DFT results

La3Sc [Imm2, orthorhombic] (uniaxially strained by +1.2% along [010]) was studied in BLYP, where its theoretical band-gap energy equals 0.00 eV. ordered W0.5Mo0.5S1.5Se0.5 [Cm, monoclinic] (ε_biax = +1.5% in the (100) plane) was studied in r2SCAN+D3(BJ), where its volume per atom equals 19.0 Å³/atom. GaB2As3 [Imm2, orthorhombic] (ε_biax = +0.5% in the (001) plane) was studied in revPBE, where its volume per atom equals 17.5 Å³/atom. HfZrCN [P3m1] (on the lattice of HfMoCN) was studied in GGA-PBE, where its in-plane ρλ product equals 15.94 10⁻¹⁶ Ω m² and its ρ × λ parallel to the c axis equals 7.518 10⁻¹⁶ Ω m². W3NbSe2Te6 [Pm] was studied in r2SCAN+D3(BJ), where its theoretical band-gap energy equals 0.00 eV. ZrN (zirconium mononitride) [Fm-3m, cubic] (constrained to the TiN lattice) was studied in optB88-vdW, where its N(E) within ~0.2 eV of EF equals 0.260 states/eV per atom and its avg. Fermi velocity vF equals 12.22 10⁵ m/s. SrAl2ZrO6 [P4/mmm, tetragonal] was studied in SCAN, where its mh* (harmonic average over directions) equals 0.810 m0, its modulus of rigidity (Hill average) equals 152.7 GPa, its E_VRH equals 372.0 GPa, its elastic modulus C11 equals 401.1 GPa and its elastic modulus C12 equals 146.3 GPa. Within HSE06@PBE, ordered Zn0.5Cd0.5In2Se4 [C2, monoclinic] (uniaxially strained by +1% along [001]) is found to have a theoretical band-gap energy of 1.75 eV. Within GGA-PBE, Tm5Ni2B3 [R-3m] is found to have a volume per atom of 18.8 Å³/atom. Within GGA-PBEsol, Nb2C (niobium subcarbide) [P-3m1, trigonal] (ε_biax = +0.8% in the (0001) plane) is found to have a volume per atom of 13.9 Å³/atom. Within r²SCAN, Ta2Zr2CN3 [P4/mmm, tetragonal] (at a pressure of 8 GPa) is found to have an a of 4.463 Å, a lattice parameter c of 4.488 Å, a ρ of 11.11 g/cm3, a nearest-neighbor distance averaged over all atoms of 2.232 Å and an avg. NN distance at the Zr site (6 neighbors) of 2.236 Å. Within GGA-PBEsol, Ti3MoSi8 [C222, orthorhombic] (ε_biax = -1% in the (001) plane) is found to have a N(E) within ~0.4 eV of EF of 0.323 states/eV per atom, an energy relative to the unstrained structure of 3.430 meV per atom and an average in-plane stress (σxx + σyy)/2 (tensile > 0) of -3.835 GPa. Within r²SCAN, titania-II (at a pressure of 6 GPa) is found to have a volume per atom of 10.0 Å³/atom. In experiments on TiO2 (P42/mnm) at ambient pressure, the volume is 10.38 Å³/atom (diffraction). Within LDA, simple cubic tin (remark: doubtful) is found to have a N(E) within ~0.4 eV of EF of 0.537 states/eV per atom. Within GGA-PBEsol, langasite-type Ba3Ga3Si2TaO14 is found to have a formation energy from the elements of -2.73 eV/atom. Within PET-OMAD-S (machine-learned potential), TaVN2 [P-6, hexagonal] is found to have a lowest optical-branch frequency at the BZ center (negative for an imaginary mode) of 161.5 cm^-1. HfZr4O10 [I4/mmm] (-2.25% biaxial strain in the (001) plane, other dimensions held) was studied in GGA-PBE, where its theoretical Eg^dir equals 3.711 eV. Within WC, RbNa5S6 [Amm2, orthorhombic] (ε_biax = +3% in the (010) plane) is found to have a volume per atom of 25.4 Å³/atom. ordered BaZr0.5Ti0.5O3 [Amm2, orthorhombic] (ε_biax = -1.5% in the (001) plane) was studied in GGA-PBE (remark: doubtful), where its mh* (harmonic average over directions) equals 1.271 m0. Sb (antimony) [Cmmm, orthorhombic] was studied in GGA-PBEsol (remark: doubtful), where its relative energy vs. the Pm-3m polymorph equals -20.45 meV per atom. Within GGA-PBEsol, Pd3Ir3GeSi2 [P-6, hexagonal] is found to have a N(E) within ~0.2 eV of EF of 0.670 states/eV per atom. BaNi2GeAs [Cm, monoclinic] was studied in LAK (remark: doubtful: it includes the strain energy of another functional's geometry), where its energy difference ΔE with respect to the C2/m arrangement having 44% dissimilar-atom pairs equals -2.169 meV per atom. BaSrOSe [P4/mmm, tetragonal] was studied in HSE, where its theoretical Eg^dir equals 2.912 eV. Within LDA, SiGe [Ama2] (-0.8% uniaxial strain along [100]) is found to have a volume per atom of 20.5 Å³/atom.